DFT results

compound	space group	case	theory	remark	result	experiment
Sr2Au2NiO2Se2	I4/mmm, no. 139	-	PBEsol	-	magnetic moment per atom 0.04 μB/atom	-
MgGa2Ge	P4/mmm, no. 123	-	OFR2	doubtful: it relaxed to a cell whose proportions differ from the given one's by over 8%	formation enthalpy 0.03 eV per atom	-
ZnCdSn3O8	Cm	-	r2SCAN+D3(BJ)	-	formation enthalpy -1.70 eV per atom	-
Hf3TaRh4	Cm, no. 8	-	PBEsol	-	compression modulus 194 GPa	-
Na3NbS2Se2	Fmm2, no. 42	-	PBEsol	-	electron band mass 1.32 m_e	-
MgCdSeS	Pmm2	-2.25% biaxial strain in the (001) plane	HSE06	-	volume 19.8 Å³ per atom	-
Ca2Y2AgAuTe6	Amm2	+2% biaxial strain in the (001) plane, other dimensions held	r2SCAN	-	strain-induced change in total energy 6.827 meV/atom; ⟨σ_∥⟩ (tension positive) 1.762 GPa	-
K2Mg3GeP4	C222, no. 21	-	optB88-vdW	-	computed E_g (direct) 1.233 eV	-
rock-salt NaBr	-	at 3 GPa	PBEsol+D3(BJ)	-	computed band gap 4.74 eV	NaBr (Fm-3m) at ambient pressure: band gap = 7.1 eV
half-Heusler YNiBi	-	at 2 GPa	PET-MAD-S 1.6 (machine-learned potential)	-	directionally averaged lattice thermal conductivity κ_L at room temperature 7.649 W/mK; average lattice thermal conductivity of the isotopically pure crystal at room temperature 7.725 W/mK	-
AgPN2	I-42d, no. 122	-	r2SCAN	-	wavenumber of the lowest-lying optical phonon at the Brillouin zone centre (negative if imaginary) 97.24 1/cm; mean high-frequency relative permittivity 5.516; direction-averaged n(0) 2.349; birefringence n_∥ − n_⊥ relative to the optic axis -0.056	-
KCd2InSe4	I-42m, no. 121	+3% biaxial strain in the (001) plane, other dimensions held	r2SCAN	-	computed band gap 0.83 eV	-
YOs	P6_3/mmc, no. 194	-	PBEsol	-	formation enthalpy -0.11 eV per atom	-
Na3AuI2	I4/mmm	-	HSE06	-	Θ_D (elastic) 144.2 K	-
Na2RuI6	R-3, no. 148	-	rVV10	without LO-TO splitting	highest-frequency Γ mode without LO–TO splitting 168 1/cm	-
CuAl7	Fm-3m, no. 225	on the lattice of AgAl7	HSE06	-	computed band gap 0.00 eV	-
VO2At	Cmcm, no. 63	-	rVV10	-	volume 20.4 Å³ per atom	-
Nb5CN4	P-6m2	-	SCAN	doubtful: it includes the strain energy of another functional's geometry	formation enthalpy -1.16 eV per atom	-
LaIrRh	Imma, no. 74	-	MACE-MPA-0 (machine-learned potential)	-	VRH shear modulus G 42.01 GPa; aggregate Young's modulus Y (VRH) 115.5 GPa; Voigt-Reuss-Hill Poisson ratio ν_VRH 0.375; polycrystalline longitudinal sound velocity 4.107 km/s; shear sound speed (polycrystalline) 1.837 km/s; Θ_D (elastic) 230.0 K	-
CsZnAs	C2/m	at 4 GPa	r2SCAN	without LO-TO splitting	highest-frequency Γ mode without LO–TO splitting 285 1/cm	-
MoS3	Imma, no. 74	-1% biaxial strain in the (001) plane	GFN1-xTB (tight binding)	-	volume 19.2 Å³ per atom	-
Rb2TlInO4	P2/m, no. 10	+2% biaxial strain in the (010) plane	r2SCAN	-	static dielectric constant κ 13.0	-
full-Heusler VRu2Si	-	at 2.5 GPa	HSE06	not the ground state	wavenumber of the lowest-lying optical phonon at the Brillouin zone centre (negative if imaginary) 246.6 1/cm	-
In5AlP4As2	P3m1, no. 156	on the lattice of In5AlP4Sb2	HSE06	-	computed band gap 0.64 eV	-